Computed values

[BEEF-vdW] V6MnCo (Pm-3): density of states within about 0.2 eV of the Fermi level = 0.984 states/eV per atom
[r²SCAN] SnSi6C3Ge4 (Cm) (remark: doubtful: it includes the strain energy of another functional's geometry): energy of formation = 0.23 eV per atom
[PBEsol+D3] RbKC2 (Pmm2): computed band gap = 3.32 eV
[GGA-PBEsol] Zr2VCo2Cu (P21/m): density of states within about 0.4 eV of the Fermi level = 1.094 states/eV per atom, energy relative to the C2/m order = -11.42 meV/atom
[GGA-PBEsol] TaCoPtAl5 (Pmm2): volume = 14.3 Å³ per atom
[rev-vdW-DF2] carbon dioxide phase III, at p = 2 GPa: mean electron mass = 0.77 electron masses
[HSE] LiGaCl4 (I-4), at 1 GPa (remark: doubtful: two programs disagree under PBEsol): lattice constant c = 10.21 Å, mean distance to the nearest neighbour = 2.211 Å, shortest distance from Ga to its first shell of neighbours = 2.183 Å, longest distance from Ga to its first shell of neighbours = 2.183 Å, change in volume = -13.61 %
[GGA-PBEsol] La2IrO5 (I4/m): computed band gap = 0.00 eV
[GGA-PBEsol] Ag3Mn3VS8 (R-3m), (0001) in-plane biaxial strain of +1.5%: net moment = 0.81 μB per atom
[GGA-PBEsol] Sr2ZrSnO6 (C2/m): mean electron mass = 0.51 electron masses
[GGA-PBEsol] MgLa4Ag2Zn (R-3m): density of states within about 0.2 eV of the Fermi level = 1.135 states/eV per atom, shear modulus (Hill average) = 10.53 GPa, Young's modulus (Hill average) = 29.52 GPa, elastic constant C11 = 73.76 GPa, elastic constant C12 = 48.25 GPa, elastic constant C13 = 30.00 GPa
[HSE] MgCaSTe (Amm2): computed smallest direct gap = 2.028 eV
[HISS] LuB12 (lutetium dodecaboride) (Fm-3m), keeping the NpB12 lattice: computed band gap = 0.00 eV [observed: unstrained LuB12 (Fm-3m): band gap = 0 eV (a metal, no gap)]
[r²SCAN] MoRuCo (Amm2), (001) in-plane biaxial strain of -1%: volume = 12.9 Å³ per atom
[optB88-vdW] PdP2 (palladium diphosphide) (Pa-3): shear modulus (Hill average) = 88.46 GPa, Young's modulus (Hill average) = 217.6 GPa, elastic constant C11 = 302.2 GPa, elastic constant C12 = 50.24 GPa, elastic constant C44 = 69.59 GPa, Poisson's ratio (Hill average) = 0.230
[r²SCAN+D3(BJ)] HfAl8 (I4/mmm): volume = 16.3 Å³ per atom
[AM05] MgLa2TiO6 (R-3), keeping the MgLa2SnO6 lattice: computed band gap = 3.15 eV
[SevenNet-0 (machine-learned potential)] Ta3W4 (R3m) (remark: without LO-TO splitting): top optical phonon = 161 cm⁻¹
[HSE] KTlAu2I4 (I222) (remark: doubtful: two programs disagree under PBEsol): hole mass (harmonic mean over directions) = 1.188 m_e
[r²SCAN+D3(BJ)] C4F6 (R-3m) (remark: doubtful): lattice constant a = 7.695 Å, lattice constant c = 7.969 Å, mean distance from the F site to its first shell of neighbours = 1.341 Å
[PET-OMat-S (machine-learned potential)] MoMnGaC (P-3m1): elastic constant C44 = 108.2 GPa, Poisson's ratio (Hill average) = 0.293, longitudinal speed of sound in a polycrystal = 6.149 km/s, transverse speed of sound in a polycrystal = 3.325 km/s, elastic Debye temperature = 478.6 K
[GGA-PBEsol] Mg3Zr2TaZn3Sn3 (P-1), 67% unlike-species pairs, P-1 ordering: density of states within about 0.4 eV of the Fermi level = 0.454 states/eV per atom
[PET-OMat-S (machine-learned potential)] Mo3Ir2Ni (P-6m2) (remark: without LO-TO splitting): top optical phonon = 242 cm⁻¹
[WC] Pb2NbO4 (I4/mmm), keeping the Ba2NbO4 lattice: computed band gap = 0.00 eV
[r²SCAN] Mg4Zn4S7Se (P3m1): computed band gap = 2.62 eV
[HSE] Pb3Nb2ZrO9 (P-3m1): density of states within about 0.4 eV of the Fermi level = 0.301 states/eV per atom
[GGA-PBEsol] PdPt4 (C2/m), at p = 12 GPa: computed band gap = 0.00 eV
[r²SCAN] MgSc2Ni (P4/mmm): density of states within about 0.2 eV of the Fermi level = 0.719 states/eV per atom, mean Fermi velocity = 4.194 10⁵ m/s
[MS2] LaAlSe2 (Cm), at 6 GPa: onset of strong absorption (10 per μm) = 1.321 eV, reflectance at 589 nm = 45.10 %, refractive index at 589 nm = 4.207, extinction coefficient at 589 nm = 1.882, refractive index at 193 nm = 1.987, extinction coefficient at 193 nm = 2.241
[HSE] IrSbTe (P213), (111) in-plane biaxial strain of +1%: computed smallest direct gap = 1.674 eV, hole mass (harmonic mean over directions) = 0.257 m_e, energy relative to the unstrained cell = 3.633 meV/atom, mean in-plane stress, positive in tension = 2.643 GPa
[r²SCAN] Mg2LaSbO6 (R3): energy of formation = -2.76 eV per atom
[optB88-vdW] MgPtNiIn (F-43m), -1% [111] uniaxial strain: volume = 16.2 Å³ per atom